r²SCAN run on full-Heusler Co2FeGe finished: net spin moment = 1.50 Bohr magnetons per atom; vs lab value: saturation moment per atom = 1.39 μB (at 4.2 or 5 K)
PBE+D3 run on In2PSb in P-4m2 finished: lowest zone-centre optic mode frequency (negative when imaginary) = 47.01 cm^-1
r²SCAN run on monoclinic iron selenide (Fe3Se4) in C2/m, no. 12, no spin finished: DOS within ~0.4 eV of E_F = 0.760 states/eV per atom
HSE run on trigonal lanthanum lutetium oxide (LaLuO3) in P3m1, no. 156, on the lattice of LaGdO3 finished: calculated energy band gap = 5.68 eV; vs lab value: LaLuO3 (Pnma): optical gap = 5.6 eV (at an unstated temperature, on a single crystal)
EAM (force field) run on trigonal intermetallic CuAl5 in P-3m1, no. 164, -1.5% uniaxial strain along [0001] (remark: without LO-TO splitting) finished: highest-frequency Γ mode without LO–TO splitting = 294 cm^-1
GGA-PBE run on BaPbZr2O6 in Pmm2, +1.5% biaxial strain in the (100) plane (remark: doubtful) finished: hole eff. mass (directional harmonic avg.) = 1.610 mₑ
GGA-PBEsol run on Sr2BiTaO6 in Amm2, +2% biaxial strain in the (010) plane finished: longest Bi–X distance (X = first-shell neighbor) = 2.396 Å, ε_zz (z normal to the (010) plane) = -1.677 %
GGA-PBEsol run on rhombohedral AlGa6P2As5 in R3m, no. 160 finished: calculated minimum direct band gap = 0.752 eV